Calculated properties

## TlBi3O4I2 (space group Amm2)
r2SCAN with spin-orbit coupling results
valley splitting energy at the top of the valence band with the r2SCAN meta-GGA: 14 meV

## tetragonal GaCuCl₄ (space group P4̄2c, tetragonal)
the Bethe-Salpeter equation (on r2SCAN's bands) results
Bethe-Salpeter binding energy E_b of the first singlet exciton: 0.755 eV
splitting between the lowest singlet and the lowest bright exciton: 0.000 meV
total oscillator strength f_tot of the first bright exciton: 0.31 per nm³
ΔE_ST: 101.5 meV

## CsRbBr6 (space group P21/m)
r2SCAN with independent particles and HSE06's gap, at long wavelengths results
Δn(ω→0) in the IPA: 0.624
static refractive index in the independent-particle approximation: 2.00

## rhombohedral ZrInS₂ (space group R3m, rhombohedral), compare: mixture
PBEsol against the same mixture results
PBEsol energy relative to the mixture of competing phases: 30 meV atom⁻¹

## orthorhombic Be₂NiCo (space group Pmc2₁, orthorhombic)
DFT (r2SCAN) results
net magnetic moment μ: 0.00 μB/atom

## rhombohedral Bi₂S₃ (space group R3̄m, rhombohedral)
r2SCAN+rVV10 results
net magnetic moment μ: 0.00 μB/atom

## rhombohedral ZrMgO₃ (space group R3c, rhombohedral)
r2SCAN+rVV10 results
density: 4.76 g/cm^3
energy above the lowest-energy combination of other phases: 55 meV atom⁻¹
atomisation energy per atom: 6.70 eV/atom

## monoclinic CuBaNaO₃ (space group P2/m, monoclinic)
hybrid DFT (HSE06) results
calculated energy band gap: 2.51 eV

## K3AgGe4 (space group Pmmn)
DFT (r2SCAN) results
net magnetic moment μ: 0.00 μB/atom

## orthorhombic Zn₂Li (space group Cmmm, orthorhombic)
PBEsol, fully quasi-harmonic results
fully quasi-harmonic average linear thermal expansivity at 300 K using the PBEsol functional: 33.7 ppm/K

## trigonal OsV₂ (space group P3̄m1, trigonal)
DFT (r2SCAN) results
density: 12.12 g/cm^3
atomisation energy per atom: 6.25 eV/atom
total DOS at the Fermi energy: 0.49 per eV per atom

## hexagonal RbH (space group P6₃/mmc, hexagonal)
hybrid DFT (HSE06) results
calculated minimum direct energy gap: 3.77 eV
density: 2.67 g/cm^3
energy above the lowest-energy combination of other phases: 20 meV atom⁻¹
experimental value: RbH (Fm-3m): optical gap = 4.91 eV (at an unstated temperature, by optical transmission); RbH (rock-salt, Fm-3m): density = 2.59 g/cm³

## rhombohedral LiAsTe₂ (space group R3̄m, rhombohedral)
r2SCAN+rVV10 results
atomic volume: 25.3 A^3/atom

## Hf2Nb3H3 (space group P4/nmm)
DFT (r2SCAN) results
RMS Fermi velocity v_F,rms: 4.26 10⁵ m/s
intermediate-to-minimum plasma frequency ratio: 2.8

## cubic CuPdH (space group P2₁3, cubic)
DFT (r2SCAN) results
ΔH_f: 0.00 eV/atom

## SrCu2O2 (space group I41/amd)
DFT (r2SCAN) results
highest hole effective mass in any crystal direction: 5.21 mₑ
VB1–VB2 splitting at the VBM: 0.00 eV
minimum CB to CB+1 separation ΔE_min around the CBM: 0.00 eV
minimum energy spacing between the highest and second-highest valence bands near the band edge: 0.00 eV